Simulation summary

compound; space group; system; theory; remark; result; experimental value
Cs3RbC4O4; Amm2; -; DFT (r2SCAN); -; energy of formation -0.97 eV per atom; -
Ca6Zn5Sn; Immm, no. 71; -; DFT-LDA; -; volume 22.8 Å³ per atom; -
TaNb4V2N7; P-6m2, no. 187; -; vdW-DF3-opt1; -; "elastic constant C33 815.2 GPa; elastic constant C44 230.2 GPa; Poisson's ratio (Hill average) 0.220"; -
Ba3MgAg2; P4/mmm, no. 123; (110) surface plane, thickness t = 8.6 Å; DFT (PBEsol); -; surface energy 0.47 J/m²; -
In5NP3As; Cm, no. 8; (010) surface plane, thickness t = 4.0 Å; DFT-LDA; -; electron affinity 3.97 eV; -
Ba3Fe2SnO9; P4/mmm, no. 123; -; DFT (r2SCAN); -; "density of states within about 0.4 eV of the Fermi level 0.123 states/eV per atom; largest spin moment on one atom 3.397 μB"; -
Mg4Sc3Ag; P4/mmm, no. 123; point defect Ti_Sc (14-fold site), substitution level 1/12; HISS; -; "spin polarisation near the Fermi level 5.21 %; net spin moment of the cell 1.993 μB; largest spin moment on one atom 2.010 μB"; -
Ta8VMo; Cm, no. 8; -; DFT (r2SCAN); -; "mean distance from V to its 8 nearest neighbours 2.800 Å; mean distance from Ta to its 8 nearest neighbours 2.829 Å"; -
Co2ZrSi2; I4/mmm, no. 139; point defect Mo_Co, substitution level 1/10; DFT (PBEsol); -; substitution energy 2.13 eV; -
Cd3Zn2SeTe4; I-4m2; -; DFT (PBEsol); -; computed smallest direct gap 0.685 eV; -
WPt5; Cmmm; neutral W vacancy, 36-atom cell; hybrid DFT (HSE06); -; density of states within about 0.4 eV of the Fermi level 0.675 states/eV per atom; -
AuCu; I41/amd, no. 141; -; EAM (force field); -; volume 14.1 Å³ per atom; AuCu (P4/mmm): volume 14.39 Å³/atom (diffraction)
NiSeS; P213, no. 198; point defect Pd_Ni, substitution level 1/8; hybrid DFT (HSE06); -; density of states within about 0.4 eV of the Fermi level 0.520 states/eV per atom; -
TiMn2S6; C2/m; sheet, 1 layer; r2SCAN+rVV10; -; largest spin moment on one atom 3.061 μB; -
FeIrPt6; I4/mmm, no. 139; -; DFT-LDA; -; "density of states within about 0.2 eV of the Fermi level 0.901 states/eV per atom; spin polarisation near the Fermi level 6.08 %; largest spin moment on one atom 3.139 μB"; -
Zr2Sb; I4/mmm, no. 139; (100) surface plane, thickness t = 6.1 Å; TM; doubtful: it includes the strain energy of another functional's geometry; surface energy 1.80 J/m²; -
HfZrBiSb; P-3m1, no. 164; (11-20) surface plane, thickness t = 6.2 Å; hybrid DFT (HSE06); -; density of states within about 0.2 eV of the Fermi level 0.402 states/eV per atom; -
Sc2H2ClBr3; P3m1, no. 156; point defect Se_Br (site 3 of 3), substitution level 1/12; DSH; doubtful: the cells may be in different spin or electronic states, so their differences needn't come from the stated change; "computed widest gap near the Fermi level 3.612 eV; computed gap between filled and empty levels 0.000 eV; net spin moment of the cell 0.500 μB; largest spin moment on one atom 0.265 μB"; -
HfSn2GeO8; Cm; neutral O vacancy (site 1 of 8), 36-atom cell; hybrid DFT (HSE06); -; "mean outward shift of the defect site's first shell of neighbours -0.171 Å; largest shift of a host atom 0.614 Å"; -
YAgSnTe3; P21/m, no. 11; neutral point defect Y_Ag, 24-atom simulation cell, with respect to the elemental phases; SOGGA11; doubtful: it includes the strain energy of another functional's geometry; defect formation energy -1.26 eV; -
Co2CuSi2; P4/mbm, no. 127; point defect Ga_Si, substitution level 1/12; HSE12; -; density of states within about 0.4 eV of the Fermi level 0.200 states/eV per atom; -
Nb5MoPt2; P-4m2, no. 115; -; DFT (r2SCAN); -; "density 11.63 g/cm³; mean distance to the nearest neighbour 2.632 Å; lattice constant a 5.142 Å; lattice constant c 5.134 Å; mean distance from Mo to its 14 nearest neighbours 2.984 Å; mean distance from Nb to its 14 nearest neighbours 2.988 Å"; -
FeCo3Ni2; C2/m, no. 12; (100) surface plane, thickness t = 10.4 Å; PBEsol+DMFT; -; "largest lasting moment of a d shell in the paramagnet 2.059 μB; largest instantaneous moment of a d shell 2.488 μB"; -
NdNi2P2; I4/mmm, no. 139; -; DFT (PBEsol); -; volume 14.1 Å³ per atom; -
LiSrAs; Pnma; -; hybrid DFT (HSE06); -; "lattice constant a 7.625 Å; lattice constant b 4.508 Å; lattice constant c 8.077 Å; density 4.055 g/cm³; mean distance to the nearest neighbour 2.833 Å; shortest distance between two atoms 2.674 Å"; a = 7.646, b = 4.516, c = 8.04 Å (295 K, diffraction, on the paper's own axes)
K3NaMo2O8; P-3m1; S substituting for O (3-fold site), 1 in 24; DFT (r2SCAN); -; substitution energy 2.21 eV; -
ordered ScP0.5As0.5; P63/mmc, no. 194; -; MACE-MPA-0 (machine-learned potential); -; energy of formation -1.40 eV per atom; -
Ta3W; P4/mmm, no. 123; neutral point defect V_Ta (next to 8 Ta), 32-atom supercell; r2SCAN+SOC; -; density of states within about 0.4 eV of the Fermi level 1.014 states/eV per atom; -
Y2I3; C2/m; -; MS0; -; "computed widest gap near the Fermi level 0.763 eV; computed gap between filled and empty levels 0.763 eV"; -
Ti3FeAl3Si2; P-62m; -; DFT (PBEsol); -; "elastic constant C33 213.4 GPa; elastic constant C44 112.8 GPa; Poisson's ratio (Hill average) 0.254"; -
Pt2Cu3; C2/m, no. 12; neutral point defect B_i, 30-atom cell, Pt-rich growth conditions; hybrid DFT (HSE06); doubtful: it includes the strain energy of another functional's geometry; defect formation energy 0.78 eV; -
lutetium scandate; P63/mmc, no. 194; point defect Y_Sc, substitution level 1/6; hybrid DFT (HSE06); -; "computed widest gap near the Fermi level 4.798 eV; computed gap between filled and empty levels 4.798 eV"; -